* zinc sulphate (Pnma), As replacing O (site 2 of 3), 3.12% As doping: GW (G0W0@r²SCAN) computed energy separation between the highest filled and lowest empty states 3.354 eV
* BaSrNCl (R3m), (11-20) surface, 7.9 Å film: optB88-vdW electron affinity (EA) 1.8 eV
* fcc platinum: DFT (r2SCAN) cell length a 3.940 Å [experiment: a = 3.92 Å (fcc)]
* Al₃Ni₇ (C2/m), neutral Al on the Ni site (site 2 of 4), 30-atom supercell, Ni-rich conditions: SevenNet-0 (machine-learned potential) formation energy 1.4 eV
* Rb2NaNiF6 (Fm-3m), (110) surface, 11.8 Å film: DFT (r2SCAN) electron affinity (EA) 6.2 eV
* Mo2RhPt (P4/mmm), neutral Pt-on-Mo antisite, 32-atom cell: hybrid DFT (HSE06) DOS near EF (about ±0.4 eV) 0.540 states/eV per atom
* NZnZr₂ (R3̄m), Sn replacing Zr, 1/14 substitution: rev-vdW-DF2 (remark: doubtful: it includes the strain energy of another functional's geometry) substitution energy 2.1 eV
* As₂BaIrRu(100) surface (I4̄m2), 4.1 Å thick layer: r²SCAN+SOC (remark: doubtful: it includes the strain energy of another functional's geometry) surface energy γ 1.2 J m⁻²
* Bi₃In₄ (R3̄), neutral In vacancy defect (site 2 of 3), 28-atom supercell: DFT (LDA) DOS near EF (about ±0.4 eV) 0.427 states/eV per atom
* ordered PdSe₀.₇₅S₁.₂₅ (P3m1): vdW-DF3-opt1 computed E_gap 0.0 eV
* AuCu₃ (I4/mmm), Cd replacing Cu (site 1 of 2), 1/24 substitution: r²SCAN+SOC (remark: doubtful: it includes the strain energy of another functional's geometry) substitution energy 0.2 eV
* BRbS₃(001) surface (P2₁/c), 11.2 Å thick layer: HISS computed smallest direct gap 3.862 eV
* AgS₂ (P2/c), neutral S vacancy defect (site 2 of 2), 24-atom supercell: DFT (r2SCAN) maximum host-atom displacement 0.523 Å
* La2Au3AgAl4 (P-4m2), neutral Al vacancy (site 1 of 3), 30-atom cell: DFT (r2SCAN) mean outward relaxation of the nearest neighbours around the defect -0.014 Å, maximum host-atom displacement 0.117 Å
* MnRhSe₄ (P2/m): hybrid DFT (HSE06) magnetization M 0.4 μB/atom
* barium tungstate (P2₁/m): DFT-PBEsol computed E_gap 2.4 eV
* Ba₂CoN₂(010) surface (C2/m), 8.4 Å thick layer: DFT-PBEsol computed E_gap 0.0 eV
* S₄Se₂Sn₃, neutral S on the Se site in a sheet, 36-atom supercell: DFT (r2SCAN) out-of-plane distance between the outermost atoms 3.082 Å, mean outward relaxation of the nearest neighbours around the defect -0.004 Å, maximum host-atom displacement 0.032 Å
* CNbTi (R3m): DFT-PBEsol DOS near EF (about ±0.4 eV) 0.724 states/eV per atom
* Hf₂Pt₃S₇Se₃ (Cm), atomically thin sheet, 2-layer-thick film: r²SCAN+rVV10 (remark: doubtful) electron affinity (EA) 4.8 eV
* MgLa2Y (I-4m2), (100) surface, 12.3 Å film: hybrid DFT (HSE06) computed E_gap 0.0 eV
* BaO₆Sr₅(010) surface (C2/m), 11.0 Å thick layer: DFT-PBEsol electron affinity (EA) 1.4 eV
* GeRh₂Ti (I4/mmm): DFT (r2SCAN) mean atomic volume 14 Å^3/atom
* potassium tetrafluoropalladate(II) (C2/m), (110) surface, 15.0 Å thick layer: hybrid DFT (HSE06) electron affinity (EA) 1.8 eV
* copper aluminum telluride (I4̄2d), Mo replacing Cu, 1/8 substitution: SevenNet-0 (machine-learned potential) substitution energy 2.3 eV
* AgAlSr₂ (P2₁/m): r²SCAN+D3(BJ)-ATM mean atomic volume 32 Å^3/atom
* ScTe (P63/mmc), Mn substituting for Sc, 1 in 16: BEEF-vdW DOS near EF (about ±0.4 eV) 0.721 states/eV per atom, degree of spin polarisation around EF -3.71 %, total magnetic moment per cell 4.4 μB, highest spin magnetic moment among all atomic sites 3.938 μB
* CoFeIn₂Ti₄ (P1̄): BEEF-vdW computed E_gap 0.0 eV
* Fe₄Mn₃ (I4/mmm): PET-OMat-S (machine-learned potential) (remark: without LO-TO splitting) highest phonon wavenumber at q = 0 (without LO–TO splitting) 276 1/cm
* Al₂Ni₂PtRu(110) surface (P4mm), 5.9 Å thick layer: r²SCAN+rVV10 DOS near EF (about ±0.2 eV) 0.916 states/eV per atom
* Li8N2Te (I41md), P substituting for N, 1 in 8: hybrid DFT (HSE06) substitution energy -0.6 eV
* 6R-tantalum(IV) sulfide, In replacing Ta (site 1 of 2), 1/8 substitution: DFT-PBEsol (remark: doubtful: it includes the strain energy of another functional's geometry) substitution energy 3.3 eV